Simulation summary

| compound | space group | case | functional | calculated direct gap Eg,dir [eV] | experiment |
|---|---|---|---|---|---|
| InY₃N₄ | R-3m, no. 166 | - | PBE | 1.492 | - |
| Zn₂Hg₃Cd₃Se₈ | Cmm2, no. 35 | - | HSE06 | 1.078 | - |
| CdZnGa4O8 | F-43m | - | PBEsol+D3 | 1.944 | - |
| V₄SrNa₂O₁₂ | P4/nbm, no. 125 | [110] axis strained uniaxially by -1.5% | PBEsol | 2.979 | - |
| SnHfSr₂O₆ | P4/mmm, no. 123 | - | TPSS | 3.047 | - |
| wurtzite SiGe | P6₃mc, no. 186 | - | LDA | 0.396 | - |
| α-quartz germanium dioxide | P3₂21, no. 154 | - | HSE06@PBE | 4.937 | band gap = 6.6 eV (hexagonal, quartz type) |
| cubic cesium lead iodide | - | - | GW (G0W0@PBE) | 2.073 | - |
| Be₂MgN₂ | P-3m1, no. 164 | - | GW (G0W0@PBE) | 6.712 | - |
| SiGeO₄ | Cmmm, no. 65 | keeping the SiSnO₄ lattice | HSE03 | 2.687 | - |
| Ti₂SiGeO₈ | Imm2, no. 44 | keeping the Sn₂SiGeO₈ lattice | HSE03 | 2.668 | - |
| ZnMg₂Cl₆ | C2/m, no. 12 | biaxially strained by +2% in the (100) plane, cell otherwise fixed | LDA | 4.391 | - |
| ZrSi₅C₆ | P3m1, no. 156 | - | optB88-vdW | 0.726 | - |
| ScNbO₄ (scandium niobate) | P-4m2, no. 115 | - | PBEsol | 2.187 | ScNbO4 (monoclinic wolframite-type, P2/c): band gap = 4.8 eV (powder, UV-vis diffuse reflectance) |
| Ruddlesden-Popper ZrSr₂O₄ | I4/mmm, no. 139 | biaxially strained by -4.5% in the (001) plane, cell otherwise fixed | PBEsol | 3.537 | - |
| ZnV₂O₆ (zinc metavanadate) | C2, no. 5 | pressurized to 5 GPa | HSE06+D3(BJ) | 3.614 | ZnV2O6 (C2/m) at ambient pressure: smallest direct gap = 2.6 eV (powder, diffuse reflectance) |
| PbSiO3 | Pm-3m | +4.5% shear strain between [001] and [110] | HSE06 | 4.266 | - |
| NbTaAl₂N₄O₂ | P1, no. 1 | biaxially strained by +2% in the (001) plane, cell otherwise fixed | HSE06@PBE | 4.231 | - |
| YGa₂Sc₂N₅ | I-4m2, no. 119 | - | HSEsol | 2.949 | - |
| TiZrLi₄Si₂O₁₀ | P4mm, no. 99 | (001) biaxial strain, ε = +2.4% | LAK | 3.720 | - |
| AlIn₂ScO₆ | R3, no. 146 | (0001) biaxial strain, ε = +2.4% | PBEsol | 2.638 | - |
| RuO₄ (ruthenium tetroxide) | C2/c, no. 15 | [001] axis strained uniaxially by -1.6% | LDA | 2.345 | - |
| InGaZnO₄ (IGZO) | R3m, no. 160 | -4.5% axial strain along [0001] at fixed cross-section | PBEsol | 1.392 | unstrained InGaZnO4 (R-3m): band gap = 3.27 eV (powder, optical gap) |
| Mo₂Se₃Te | P3m1, no. 156 | [11-20] axis strained uniaxially by -1% | HSE06@PBE | 1.739 | Mo2Se3Te (alloy, P63/mmc): optical gap = 1.42 eV (1 layer, photoluminescence peak) |